First-principles data

At the LDA level, intermetallic FePd₇ (Fm3̄m) (+0.75% biaxial strain in the (110) plane) shows a mean atomic volume of 14.0 Å3/atom. According to PBEsol, AgNaIn₂Te₄ (silver sodium indium telluride) (I4̄) has a mean atomic volume of 35.3 Å3/atom. According to PBEsol, ordered SrS₀.₅Te₀.₅ (P4/nmm) has a mean atomic volume of 35.3 Å3/atom. At the r2SCAN level, CrBO₄ (I4̄) shows a mean atomic volume of 12.3 Å3/atom. Experiment gives MgV2O6 (C2/m) a volume of 11.28 Å³/atom (diffraction). According to HSE06, MgV₂O₆ (magnesium metavanadate) (P3̄1m) has a mean atomic volume of 10.1 Å3/atom. At the HSE06 level, intermetallic CuAuLi₈ (I4₁/a) (-0.5% biaxial strain in the (001) plane) shows a mean atomic volume of 16.2 Å3/atom. At the PET-OMat-S (machine-learned potential) level, intermetallic CuCo₂Sn₂ (Pmma) (+1.6% biaxial strain in the (100) plane) shows a mean atomic volume of 15.9 Å3/atom. According to r2SCAN, intermetallic Hf₄Ru₃Zn (P4/mmm) (at 8 GPa) has a mean atomic volume of 16.4 Å3/atom. According to PBEsol, Ba₂AgAu₄Sb₃ (barium silver gold antimonide) (P4̄m2) (+0.75% uniaxial strain along [110]) has a mean atomic volume of 25.1 Å3/atom. Experimentally, C3H6Cl6Si3 (P-1) at ambient pressure has a volume of 17.37 Å³/atom (293 K, diffraction). At the rVV10 level, C₃H₆Cl₆Si₃ (P1̄) (at 0.5 GPa) shows a mean atomic volume of 15.8 Å3/atom. As measured, MgSiO3 (Pbca) has a volume of 10.42 Å³/atom (diffraction). At the CHGNet 0.3.0 (machine-learned potential) level, high-pressure clinoenstatite (magnesium metasilicate) shows a mean atomic volume of 10.4 Å3/atom. According to PBEsol, intermetallic V₂ReAl (P4₂/mmc) has a mean atomic volume of 13.6 Å3/atom.